When inverse trirutile Cr₂O₆W in P4₂/mnm is calculated with r²SCAN+U+rVV10, the G-modulus is 113 GPa and the elastic modulus (E) is 292 GPa. We ran Boltzmann equation in r²SCAN, with Bi's mass set to 108.2 on BBiO₃ in P2₁/c (temperature: 300, mass of: Bi, mass: 108.2) and found that its relative coherence contribution to the lattice thermal conductivity at room temperature (BTE, r2SCAN, one element's mass changed) is 20.50 %, its four-phonon scattering fraction for heat-carrying modes at room temperature from the Boltzmann transport equation with r2SCAN and an altered atomic mass for one element is 15.9 %, its Λ_50 at room temperature (phonon BTE, r2SCAN, mass of one element changed) is 8.1 nm, its r2SCAN phonon thermal conductivity in the a direction at room temperature from Boltzmann transport theory with one element's mass artificially altered is 2.14 W/m-K, its b-axis lattice thermal conductivity at room temperature (BTE, r2SCAN) with the atomic mass of one element changed is 2.25 W/m-K and its c-axis lattice thermal conductivity at room temperature from the Boltzmann transport equation in r2SCAN with the atomic mass of one element altered is 2.41 W/m-K. When Er₃GaS₆ in Cmc2₁ is calculated with r²SCAN+rVV10, for one domain at 0 K, the absolute c-axis piezoelectric strain coefficient d_33 is 1.3 pC/N. We ran r²SCAN on the (101) surface of SrPdIn in Pnma and found that its specific surface energy is 0.65 J/m². When Ga₅GdIr in P4/mmm is calculated with Meep, on r²SCAN, the dense-line contrast of the mask is 93.2 % and the mask-induced best-focus difference between two pitches is 9.8 nm. We ran r²SCAN on Br₈MgNa₆ in Fm3̄m and found that its density is 3.22 g/cm^3, its formation energy ΔE_cp relative to the most competing phases is 0 meV per atom and its atomisation energy per atom is 3.04 eV per atom. We ran r²SCAN on Ag₂CdGeS₄ in Pna2₁ and found that its theoretical bandgap is 1.32 eV. In the lab, it shows a band gap of 2.32 eV (orthorhombic, Pna2_1). We ran G0W0 from r²SCAN on LiRu₂Si in Fm3̄m and found that its inelastic lifetime τ of 2 eV electrons in the G0W0 approximation is 5.1 fs, its λ_IMFP of electrons at an energy of 2 eV (G0W0) is 3.6 nm, its λ_IMFP of electrons at an energy of 5 eV (G0W0) is 2.0 nm, its τ_h at 2 eV (G₀W₀) is 2.2 fs and its hole IMFP at 2 eV (G0W0) is 0.7 nm. When In₂LaPd₄ in I4/mmm is calculated with r²SCAN, the G-modulus is 33 GPa and the elastic modulus (E) is 89 GPa. We ran HSE06 on As₂CaHfO₈ in C2/m and found that its theoretical direct band gap is 5.49 eV. We ran HSE06+D3 on BeCsF₃ in Pnma and found that its mean atomic volume is 17.9 A^3/atom. Experiment gives BeCsF3 (Pnma) a volume of 18.54 Å³/atom (diffraction). When K4TeO4 in P-1 is calculated with r²SCAN, the magnetization M is 0.00 Bohr magnetons per atom.